{"formula": "Cd3Hf2O7", "sg": "Cmc21, no. 36", "xc": "HSE", "calculated band gap [eV]": 3.47}
{"formula": "Na2S4O6·2H2O", "sg": "C2, no. 5", "xc": "r2SCAN+rVV10", "calculated band gap [eV]": 3.85}
{"formula": "KNaF2", "sg": "Pnma", "xc": "HSE", "calculated band gap [eV]": 8.17}
{"formula": "orthorhombic barium metasilicate", "xc": "DD-r2SCANH with spin-orbit coupling", "calculated band gap [eV]": 8.31}
{"formula": "Cs2CuAuBr6", "sg": "P4/mmm, no. 123", "xc": "HSE", "calculated band gap [eV]": 0.00}
{"formula": "CaMnSb2", "sg": "Pnma, no. 62", "xc": "r2SCAN+rVV10", "calculated band gap [eV]": 0.00}
{"formula": "Na5AuBi2", "sg": "C2/m, no. 12", "xc": "HSE", "calculated band gap [eV]": 0.54}
{"formula": "HfS2 (hafnium disulfide)", "sg": "P63mc, no. 186", "xc": "HSE", "calculated band gap [eV]": 1.94, "experimental value": "HfS2 (P-3m1): band gap 1.96 eV (indirect)"}
{"formula": "ZnIn2Se4", "sg": "P-42m", "xc": "HSE", "calculated band gap [eV]": 1.86, "experimental value": "ZnIn2Se4 (I-4): band gap 1.82 eV"}
{"formula": "GdReO4Br2", "sg": "I-4m2, no. 119", "xc": "r2SCAN+rVV10", "calculated band gap [eV]": 2.72}
{"formula": "Ruddlesden–Popper Ba3Zr2O7", "xc": "r²SCAN", "calculated band gap [eV]": 3.72}
{"formula": "Rb2CuInCl6", "sg": "Fm-3m, no. 225", "xc": "HSE", "calculated band gap [eV]": 1.23}
{"formula": "Zn2MnS3", "sg": "I-4m2, no. 119", "xc": "r²SCAN", "calculated band gap [eV]": 2.68}
{"formula": "KAuTe2", "sg": "P4/mbm, no. 127", "xc": "HSEsol", "calculated band gap [eV]": 1.29}
{"formula": "AgCuF3", "sg": "I4/mcm, no. 140", "xc": "r²SCAN", "calculated band gap [eV]": 0.00}
{"formula": "antifluorite lithium selenide", "xc": "r2SCAN+rVV10", "calculated band gap [eV]": 3.40}